First-principles data

TiMo2Si2C5 [R3m], -1% (0001) biaxial strain / HSE06 / density of states within about 0.2 eV of the Fermi level: 0.346 states/eV per atom / energy relative to the unstrained cell: 3.079 meV/atom / mean in-plane stress, positive in tension: -4.165 GPa
Ru3AuAl4 [Pmmm] / TM / density of states within about 0.2 eV of the Fermi level: 0.215 states/eV per atom
KGaS3 [Cmc2_1] / PET-OMAD-S (machine-learned potential) / lowest optical phonon at the zone centre (negative if imaginary): -25.28 cm⁻¹
Mg3BN3 [P4/mmm], ε_[001] = +1%, uniaxial / PBEsol (remark: without LO-TO splitting) / top optical phonon: 1735 cm-1
WCo2Ni [P4/mmm] / PET-OMat-S (machine-learned potential) / volume: 11.7 Å³/atom
Ag5Al [P4/mmm] / r2SCAN / lattice constant a: 2.913 Å / lattice constant c: 11.96 Å / density: 9.267 g/cm³ / mean distance to the nearest neighbour: 2.834 Å / shortest distance from Ag to its first shell of neighbours: 2.772 Å / longest distance from Ag to its first shell of neighbours: 2.933 Å
Sc3HfAl2Rh6 [Immm] / SevenNet-l3i5 (machine-learned potential) / volume: 15.9 Å³/atom
YPd2Sn [Fm-3m], at 7.5 GPa / PBEsol / phonon-limited resistivity at 300 K: 67.8 μΩ cm; vs measured: YPd2Sn (Fm-3m) at ambient pressure: resistivity = 70.45 μΩ cm (polycrystal, 300 K, ac van der Pauw four-probe)